| Formula | Symmetry | System | Functional | Remark | Result | measured |
|---|---|---|---|---|---|---|
| PdP2O6 | Pmna | - | r2SCAN | - | D_calc 3.59 g/cm³; energy relative to competing phases -45 meV per atom; atomisation energy per atom 4.95 eV atom⁻¹ | - |
| ScAlCO | P6_3mc | - | PBEsol, with the gap widened to HSE06's | - | ε∞ (scissor-corrected to the HSE06 gap) 6.8; static dielectric constant with the band gap corrected to the HSE06 value 20.8 | - |
| TiSb12O20 | I23 | - | r2SCANh, of the electrons alone, at long wavelengths | - | Δn 0.000; refr. index 2.327 | - |
| Bi3In5S12 | P-1 | - | HSE06 | - | ΔEf -0.54 eV atom⁻¹ | - |
| T′-La2PdO4 | - | - | r2SCAN, with independent particles | - | film extinction coefficient at 193 nm 1.05; real part of the film's complex refractive index at 193 nm 2.23; thickness for OD 3 at 193 nm 99 nm | - |
| AcMg2Cu | Cmcm | (041) surface | r2SCAN | - | work function Φ 2.97 eV | - |
| SnGeO4 | P2_1/c | - | HSE06 | - | calculated energy band gap 3.14 eV | - |
| Ba4OF6 | P4_2/nmc | - | HSE06 | - | calculated minimum direct band gap 5.03 eV; bandgap calculated with spin–orbit coupling (SOC) 5.01 eV | - |
| RaAg2MnV2O8 | P-3 | - | r2SCAN+U | the magnetic order is undecided | maximum local magnetic moment 4.19 μ_B; magnetic polarization J 0.29 T; energy gain of the FM state over the most stable alternative spin configuration 0.0 meV per magnetic atom | - |
| ottemannite Sn2S3 | Pnma | - | phonons at Γ and the response to a field (r2SCAN+rVV10) | - | total (electronic + ionic) dielectric constant passed to AMSET 19.0; effective energy of the polar optical phonons 25 meV | - |
| copper antimony disulphide | Pnma | - | an independent-particle absorption spectrum (r2SCAN, shifted to HSE06's gap) | - | calculated absorption onset relative to the band gap 0.23 eV; Δn at 589 nm 0.184; refractive index at 589 nm 4.12 | - |
| Cs4Sb2O5 | Cm | - | HSE06 | - | calculated energy band gap 3.80 eV | - |
| CsCo3O6 | C2/m | - | HSE06 | - | calculated minimum direct band gap 2.70 eV | - |
| Hf2ZrGeO8 | I-42m | - | r2SCAN, of the electrons alone, at long wavelengths | - | Δn 0.072; refr. index 2.147 | - |
| Ca2(O2)F2 | C2/m | - | Boltzmann equation in r2SCAN | - | coherence fraction κC/(κP + κC) at 300 K from r2SCAN BTE calculations 4.34 %; r2SCAN Boltzmann-transport lattice thermal conductivity anisotropy (highest/lowest direction) at 300 K 1.27; smallest eigenvalue of the κL tensor at 300 K (r2SCAN-BTE) 8.25 W m⁻¹ K⁻¹; mean phonon Γ/ω at 300 K (r2SCAN BTE) 1.89 %; average lattice thermal conductivity at 300 K (r2SCAN) 9.5 W m⁻¹ K⁻¹ | - |
| erbium orthoaluminate perovskite | - | - | r2SCAN | - | high-frequency dielectric constant ε∞ (r2SCAN) 3.78 | - |
| LaMnSbO6 | P312 | - | Boltzmann equation in r2SCAN | - | coherence fraction κC/(κP + κC) at 300 K from r2SCAN BTE calculations 2.19 %; mean phonon Γ/ω at 300 K (r2SCAN BTE) 1.00 % | - |
| Sb2TeS2 | C2/m | - | AMSET without the carriers' screening of phonons (r2SCAN's bands fitted to HSE06's, with spin-orbit coupling) | - | relative contribution of polar optical phonons to electron scattering in the pure crystal at 600 K 94 %; n-type power factor anisotropy at 600 K (AMSET, best-axis peak over worst-axis value at the same doping) 2.7; AMSET power factor at 600 K and optimal electron doping along the most favourable axis 11.5 μW/(cm K²); AMSET n-type conductivity at 600 K for n = 10¹⁹ cm⁻³ 35 S/cm; AMSET-calculated mobility at 600 K for an electron concentration of 10¹⁹ cm⁻³ 22 cm² V⁻¹ s⁻¹ | - |
| Sc3AsTe3 | P2_1/m | - | HSE06 | - | ΔEf -1.44 eV atom⁻¹ | - |
| orthorhombic MnFeP | Pnma | - | r2SCAN | - | intermediate principal plasma energy normalized to the largest 0.79; solar absorption efficiency of a flat surface 46 %; T_vis (daylight, 200 nm thick film) 0.00 %; −ε1/ε2 at 555 nm 0.00; reflectance (555 nm) 55 %; polarised reflectance contrast ΔR at 555 nm 5 points | - |
| Li3Pd4 | I4/mmm | spin-orbit: if heavy | phonons alone in r2SCAN, at 300 K | - | intrinsic (phonon-limited) resistivity ρe-ph at T = 300 K (r²SCAN plus SOC correction, if any) 5.31 μΩ·cm; electronic mean free path ℓ at T = 300 K from r²SCAN, with any spin–orbit coupling correction included 26.0 nm | - |
| chalcopyrite cadmium silicon diarsenide | - | - | evGW0 | - | calculated energy band gap 1.55 eV | band gap = 1.55 eV (chalcopyrite) |
| SrIr4B4 | P42/n | pH: 7 | a Pourbaix diagram (r2SCAN, with tabulated energies of ions and oxides) | - | energy above the Pourbaix hull at pH = 7 and E = 1.23 V 4.21 eV atom⁻¹; atomic fraction lost to dissolution or gas evolution at pH 7 and 1.23 V (excluding O and H) 56 %; volume of oxygen-bearing solid decomposition products relative to the original volume at 1.23 V and pH 7 1.1 | - |
| TiNiSb | F-43m | - | r2SCAN | - | D_calc 7.31 g/cm³; energy relative to competing phases 53 meV per atom; atomisation energy per atom 4.50 eV atom⁻¹; N(EF) 0.73 per eV per atom | - |
| NiAs-type magnesium selenide | P6_3/mmc | - | r2SCAN+rVV10 | - | calculated energy band gap 3.12 eV | MgSe (zinc blende, F-43m): band gap = 4.05 eV (300 K) |
| SrCa3O4 | Pm-3m | - | r2SCAN0, of the electrons alone, at long wavelengths | - | Δn 0.000; refr. index 1.794 | - |
| Rb3RhF6 | Fm-3m | temperature: 300 | PET-OMAD, anharmonic (SCPH), on a structure that the potential relaxed and DFT didn't | - | lowest temperature of dynamical stability from SCPH with an MLIP 1030 K | - |
| Mn3AlC | Pm-3m | - | PBEsol | - | net magnetic moment μ 0.74 μ_B/atom | saturation moment per atom = 0.726 μB (powder, 77 K, Faraday balance) |
| AgAlTe2 | I-42d | - | r2SCAN | - | lattice thermal conductivity along the a axis at 300 K from the Boltzmann transport equation with r2SCAN 1.64 W m⁻¹ K⁻¹; r2SCAN lattice thermal conductivity κL in the b direction at 300 K from the phonon Boltzmann equation 1.64 W m⁻¹ K⁻¹; lattice thermal conductivity κL in the c direction at 300 K from the phonon BTE with the r2SCAN functional 1.56 W m⁻¹ K⁻¹; mean free path above which phonons carry half of the heat at 300 K (Boltzmann transport, r²SCAN) 68.0 nm; isotopically pure average lattice thermal conductivity at 300 K (r2SCAN, BTE) 1.62 W m⁻¹ K⁻¹; four-phonon scattering rate of heat-carrying phonons normalized to their total rate at 300 K (Boltzmann equation, r2SCAN functional) 24.8 % | - |
| Ni3Pt2B2 | C2/m | (201) surface, no spin | r2SCAN | - | work function Φ 5.21 eV | - |
| KZrF5 | P2_1/c | - | PBE0 | without LO-TO splitting | top zone-centre optical mode 588 cm⁻¹ | - |
| TaWMo | Fmm2 | - | r2SCAN | - | net magnetic moment μ 0.00 μ_B/atom | - |